Calculated properties

Cs5CuSbAs (R3m) | rev-vdW-DF2 | lowest optical phonon frequency at Γ (imaginary shown as negative): 29.27 1/cm
Nb₂O₅ (C2/m), uniaxially strained by +2% along [001] | DFT-r2SCAN | static relative permittivity: 35.6 [measured: unstrained Nb2O5 (amorphous): static permittivity = 41.4 (ac value)]
BaCdLa₂O₅ (Immm) | DFT-r2SCAN | hole effective mass (harmonic mean over directions): 1.070 m_e
BaSn₂Ge₂ (I4/mmm) | DFT-PBEsol | lowest optical phonon frequency at Γ (imaginary shown as negative): 62.19 1/cm
K (Im-3m) | DFT-HSE06 | calculated band-gap energy: 0.00 eV [measured: band gap = 0 eV (a metal, no gap)]
NbMoSi₄C₆ (Pmm2) | MS1 | cell volume per atom: 11.4 Å³ per atom
WIr3 (Pm-3m) | r2SCAN+rVV10 | cell volume per atom: 14.4 Å³ per atom [measured: WIr3 (P63/mmc): volume = 14.35 Å³/atom (diffraction)]
Hf₂TiGeC₄ (P3m1) | DFT-r2SCAN | electron effective mass m*: 0.53 m_e